Calculated properties

1. Ba2AlInO5 [Fmm2, #42]: DFT-PBEsol volume 15.3 A^3/atom [observed: Ba2AlInO5 (P63/mmc): volume 15.78 Å³/atom (diffraction)]
2. LiZnPSe4 [I-4]: DFT-PBEsol volume 24.1 A^3/atom
3. Cs2SN2 [R-3m, #166]: WC volume 27.6 A^3/atom
4. MgSc2CSn [P4/mmm, #123]: BEEF-vdW volume 18.3 A^3/atom
5. LiHfPdGa [F-43m, #216]: DFT-r2SCAN volume 15.3 A^3/atom
6. SnSi3 [P2/m, #10]: PET-OMat-S (machine-learned potential) volume 23.9 A^3/atom
7. LiFeSeS [I212121, #24]: AM05 (remark: not the ground state; doubtful) volume 19.2 A^3/atom
8. Ta4Zr2C3 [P3m1, #156]: PET-OMAD-S (machine-learned potential) volume 14.5 A^3/atom
9. NaCdIrH6 [F-43m, #216], pressure: 7.5 GPa: DFT-r2SCAN volume 8.4 A^3/atom
10. InGa4As2Sb3 [R3m, #160], uniaxially strained by +1.5% along [0001]: DFT-r2SCAN volume 27.8 A^3/atom
11. ZrGeO4 [I41/a, #88], under biaxial strain of -1.5% in the (001) plane: DFT-HSE06 volume 10.2 A^3/atom [observed: unstrained ZrGeO4 (I41/a): volume 10.41 Å³/atom (diffraction)]
12. PtGaSi [F-43m]: SG4 volume 16.5 A^3/atom